Computed values

formula  space group  case  theory  calculated bandgap [eV]  experimental value
Li$_{2}$AuBi intermetallic  #216  -  PBE  0.00  -
HgGe$_{4}$S$_{5}$  #139  -  vdW-DF-C09  0.00  -
lead zinc tin sulfide (Pb$_{3}$ZnSnS$_{5}$)  #107  -  HSEsol  0.81  -
Zr$_{2}$CoAg intermetallic  #38  biaxial ε$_{∥}$ = -1.5%, (010) plane  LDA  0.00  -
tin hafnium oxide (SnHfO$_{4}$)  #30  -  HSEsol  4.69  -
ordered Sn$_{0.5}$Si$_{0.5}$O$_{2}$  #9  +2.4% [010] uniaxial strain, lateral dimensions fixed  HSE06@PBE  4.86  -
wurtzite AlN  P63mc  +2% uniaxial strain along [0001], other dimensions held  GW (G₀W₀@LDA)  5.58  unstrained AlN (P63mc): band gap = 6.1 eV
rhombohedral BiFeO$_{3}$  -  at 6 GPa  HSE06  3.22  -
CuVSSe  Pmm2  -1% biaxial strain in the (001) plane  LDA  0.00  -
α-Si$_{3}$N$_{4}$  #159  -  PBE+D3(BJ)  4.58  optical gap = 5.6 eV (powder, diffuse reflectance edge)
rubidium chromium oxide (Rb$_{2}$Cr$_{2}$O$_{7}$)  #15  uniaxial strain ∥ [010]: -1.5%  PW91  2.78  -
titanium vanadium manganese boride (TiVMn$_{2}$B$_{2}$)  #42  +3% shear deformation between [010] and [100]  r²SCAN  0.00  -